formula, symmetry, case, experimental value, theory, result
WTiN, P4/nmm, -, -, PET-MAD-S 1.6 (machine-learned potential), isotropic shear modulus μ (Hill approximation) 101.1 GPa; Young's modulus (Voigt–Reuss–Hill average) 262.7 GPa; second-order elastic constant C11 378.7 GPa; second-order elastic constant C12 238.8 GPa; second-order elastic constant C13 148.1 GPa; second-order elastic constant C33 237.6 GPa
layered CoLiO2, -, -, "shear modulus = 80 GPa (pulse-echo ultrasound), Young's modulus = 198 GPa (pulse-echo ultrasound), Poisson's ratio = 0.24 (pulse-echo ultrasound), longitudinal speed of sound = 6.961 km/s (polycrystal, 95% dense, ultrasonic pulse-echo), transverse speed of sound = 4.09 km/s (roughly, at 95% of full density, by pulse-echo ultrasound, on a textured polycrystal)", PET-OMAD-S (machine-learned potential), "isotropic shear modulus μ (Hill approximation) 89.25 GPa; Young's modulus (Voigt–Reuss–Hill average) 224.7 GPa; Poisson's ratio νH in the Hill approximation 0.259; speed of sound (longitudinal, polycrystalline) 7.299 km s⁻¹; isotropic aggregate VS 4.163 km s⁻¹; elastic-constant Debye temperature TD 691.9 K"
Mo3Ni, Pm-3m, -, -, PET-OMat-S (machine-learned potential), isotropic shear modulus μ (Hill approximation) 46.26 GPa; Young's modulus (Voigt–Reuss–Hill average) 129.6 GPa; second-order elastic constant C11 228.3 GPa; second-order elastic constant C12 214.0 GPa; second-order elastic constant C44 122.0 GPa; Poisson's ratio νH in the Hill approximation 0.401
In2ZnSe4, I-4, -, -, PET-OMAD-S (machine-learned potential), isotropic shear modulus μ (Hill approximation) 17.89 GPa; Young's modulus (Voigt–Reuss–Hill average) 45.46 GPa; second-order elastic constant C11 46.31 GPa; second-order elastic constant C12 27.44 GPa; second-order elastic constant C13 25.34 GPa; second-order elastic constant C33 48.12 GPa
ordered Cd0.5Zn0.5S, P-4m2, -1.2% isotropic strain within the (001) plane, -, DFT (PBEsol), isotropic shear modulus μ (Hill approximation) 23.77 GPa; Young's modulus (Voigt–Reuss–Hill average) 64.32 GPa; second-order elastic constant C11 111.1 GPa; second-order elastic constant C12 40.27 GPa; second-order elastic constant C13 63.52 GPa
rock-salt BaS, Fm-3m, -, -, DFT (PBE), isotropic shear modulus μ (Hill approximation) 24.48 GPa; Young's modulus (Voigt–Reuss–Hill average) 61.48 GPa; second-order elastic constant C11 90.28 GPa; second-order elastic constant C12 17.81 GPa; second-order elastic constant C44 18.74 GPa; Poisson's ratio νH in the Hill approximation 0.256
antifluorite Li2O, -, -, "Young's modulus = 140 GPa (ceramic), C11 = 216 GPa, C12 = 21.5 GPa (300 K, inelastic neutron scattering), C44 = 67 GPa", DFT-LDA, isotropic shear modulus μ (Hill approximation) 79.38 GPa; Young's modulus (Voigt–Reuss–Hill average) 185.9 GPa; second-order elastic constant C11 229.1 GPa; second-order elastic constant C12 26.73 GPa; second-order elastic constant C44 67.44 GPa; Poisson's ratio νH in the Hill approximation 0.171
InAl2NAs2, I-4m2, -, -, DFT (PBEsol), isotropic shear modulus μ (Hill approximation) 35.04 GPa; Young's modulus (Voigt–Reuss–Hill average) 92.45 GPa; second-order elastic constant C11 148.5 GPa; second-order elastic constant C12 71.26 GPa; second-order elastic constant C13 66.29 GPa; second-order elastic constant C33 91.14 GPa
Li2CuPb, F-43m, -, -, PET-OMat-S (machine-learned potential), isotropic shear modulus μ (Hill approximation) 24.28 GPa; Young's modulus (Voigt–Reuss–Hill average) 61.70 GPa; second-order elastic constant C11 58.94 GPa; second-order elastic constant C12 37.77 GPa; second-order elastic constant C44 41.89 GPa; Poisson's ratio νH in the Hill approximation 0.271
fluorite-type PbF2, -, -, "shear modulus = 22.97 GPa (fluorite, 300 K, Hill average of single-crystal elastic constants, ultrasonic pulse), Young's modulus = 60.6 GPa (β), C11 = 88.8 GPa (fluorite, single crystal), C12 = 47.1 GPa (at room temperature), C44 = 24.54 GPa (fluorite, single crystal)", DFT (PBEsol), isotropic shear modulus μ (Hill approximation) 24.18 GPa; Young's modulus (Voigt–Reuss–Hill average) 65.64 GPa; second-order elastic constant C11 113.0 GPa; second-order elastic constant C12 58.70 GPa; second-order elastic constant C44 22.37 GPa
SrBa3N2Br2, Pm, -, -, DFT (PBEsol), "isotropic shear modulus μ (Hill approximation) 20.76 GPa; Young's modulus (Voigt–Reuss–Hill average) 53.89 GPa; highest zone-center phonon frequency of the computed cell 368.2 cm-1; energy of mixing ΔE_mix (reference states: Sr2NBr and Ba2NBr, both in space group R-3m) 8.586 meV per atom; Poisson's ratio νH in the Hill approximation 0.298; speed of sound (longitudinal, polycrystalline) 3.703 km s⁻¹"
LiRbO, P4/nmm, -, -, DFT (PBEsol), isotropic shear modulus μ (Hill approximation) 12.35 GPa; Young's modulus (Voigt–Reuss–Hill average) 27.84 GPa; second-order elastic constant C11 77.91 GPa; second-order elastic constant C12 5.25 GPa; second-order elastic constant C13 4.80 GPa; second-order elastic constant C33 3.87 GPa
HfSiC2, P-4m2, -, -, DFT (PBEsol), isotropic shear modulus μ (Hill approximation) 37.32 GPa; Young's modulus (Voigt–Reuss–Hill average) 104.6 GPa; second-order elastic constant C11 323.0 GPa; second-order elastic constant C12 64.24 GPa; second-order elastic constant C13 133.9 GPa; second-order elastic constant C33 278.8 GPa
Ba3MgS4, Pm-3m, -, -, PET-OMAD-S (machine-learned potential), "isotropic shear modulus μ (Hill approximation) 26.83 GPa; Young's modulus (Voigt–Reuss–Hill average) 67.96 GPa; highest zone-center phonon frequency of the computed cell 213.8 cm-1; Poisson's ratio νH in the Hill approximation 0.266; speed of sound (longitudinal, polycrystalline) 4.588 km s⁻¹; isotropic aggregate VS 2.589 km s⁻¹"
GaBP2, P3m1, -, -, DFT-LDA, isotropic shear modulus μ (Hill approximation) 86.04 GPa; Young's modulus (Voigt–Reuss–Hill average) 207.1 GPa; second-order elastic constant C11 228.4 GPa; second-order elastic constant C12 54.03 GPa; second-order elastic constant C13 41.82 GPa
trigonal Mg3Sb2, -, -, "shear modulus = 15.7 GPa (resonant ultrasound spectroscopy), Young's modulus = 41 GPa (approximate value)", DFT (PBE), isotropic shear modulus μ (Hill approximation) 16.96 GPa; Young's modulus (Voigt–Reuss–Hill average) 44.92 GPa; second-order elastic constant C11 73.20 GPa; second-order elastic constant C12 37.09 GPa; second-order elastic constant C13 21.49 GPa; second-order elastic constant C33 77.48 GPa
RuCuAg2, P3m1, -, -, PET-OMat-S (machine-learned potential), isotropic shear modulus μ (Hill approximation) 47.11 GPa; Young's modulus (Voigt–Reuss–Hill average) 127.0 GPa; second-order elastic constant C11 240.1 GPa; second-order elastic constant C12 127.3 GPa; second-order elastic constant C13 83.28 GPa; second-order elastic constant C33 201.3 GPa
Mo3RuN4, P-6m2, -, -, MACE-MPA-0 (machine-learned potential), isotropic shear modulus μ (Hill approximation) 139.2 GPa; Young's modulus (Voigt–Reuss–Hill average) 369.1 GPa; second-order elastic constant C11 518.5 GPa; second-order elastic constant C12 241.4 GPa; second-order elastic constant C13 230.8 GPa; second-order elastic constant C33 772.0 GPa
diamond (C), -, at 12 GPa, "C (cubic, Fd-3m) at ambient pressure: C12 = 125 GPa (single crystal), C44 = 577.4 GPa (298 K); C (diamond, Fd-3m) at ambient pressure: shear modulus = 533.4 GPa, Young's modulus = 1141 GPa, C11 = 1076 GPa (single crystal, 293 K, ultrasonic), Poisson's ratio = 0.07 (indenter)", PET-OMAD-S (machine-learned potential), isotropic shear modulus μ (Hill approximation) 492.2 GPa; Young's modulus (Voigt–Reuss–Hill average) 1096 GPa; second-order elastic constant C11 1025 GPa; second-order elastic constant C12 195.8 GPa; second-order elastic constant C44 552.0 GPa; Poisson's ratio νH in the Hill approximation 0.113
GaInBP3, P3m1, -, -, PET-OMAD-S (machine-learned potential), isotropic shear modulus μ (Hill approximation) 35.06 GPa; Young's modulus (Voigt–Reuss–Hill average) 92.47 GPa; second-order elastic constant C11 130.3 GPa; second-order elastic constant C12 50.78 GPa; second-order elastic constant C13 53.91 GPa; second-order elastic constant C33 202.6 GPa
InBPSb, R3m, -1.5% isotropic strain within the (0001) plane, -, DFT (PBEsol), isotropic shear modulus μ (Hill approximation) 47.88 GPa; Young's modulus (Voigt–Reuss–Hill average) 120.9 GPa; second-order elastic constant C11 155.2 GPa; second-order elastic constant C12 48.75 GPa; second-order elastic constant C13 40.79 GPa
AlGa2BN4, P-42m, +0.75% isotropic strain within the (001) plane, -, DFT (PBEsol), isotropic shear modulus μ (Hill approximation) 138.8 GPa; Young's modulus (Voigt–Reuss–Hill average) 344.0 GPa; second-order elastic constant C11 355.6 GPa; second-order elastic constant C12 146.7 GPa; second-order elastic constant C13 164.0 GPa
Ta2AlB6, R-3m, -, -, PET-OMAD-S (machine-learned potential), "isotropic shear modulus μ (Hill approximation) 162.1 GPa; Young's modulus (Voigt–Reuss–Hill average) 396.7 GPa; highest zone-center phonon frequency of the computed cell 925.2 cm-1; Poisson's ratio νH in the Hill approximation 0.224; speed of sound (longitudinal, polycrystalline) 6.957 km s⁻¹; isotropic aggregate VS 4.150 km s⁻¹"
Hg4TeSe3, P-43m, -, -, Stillinger-Weber (force field), "isotropic shear modulus μ (Hill approximation) 17.40 GPa; Young's modulus (Voigt–Reuss–Hill average) 46.68 GPa; highest zone-center phonon frequency of the computed cell 210.7 cm-1; energy of mixing ΔE_mix (reference states: HgTe and HgSe, both in space group F-43m) 6.603 meV per atom; Poisson's ratio νH in the Hill approximation 0.341; speed of sound (longitudinal, polycrystalline) 2.965 km s⁻¹"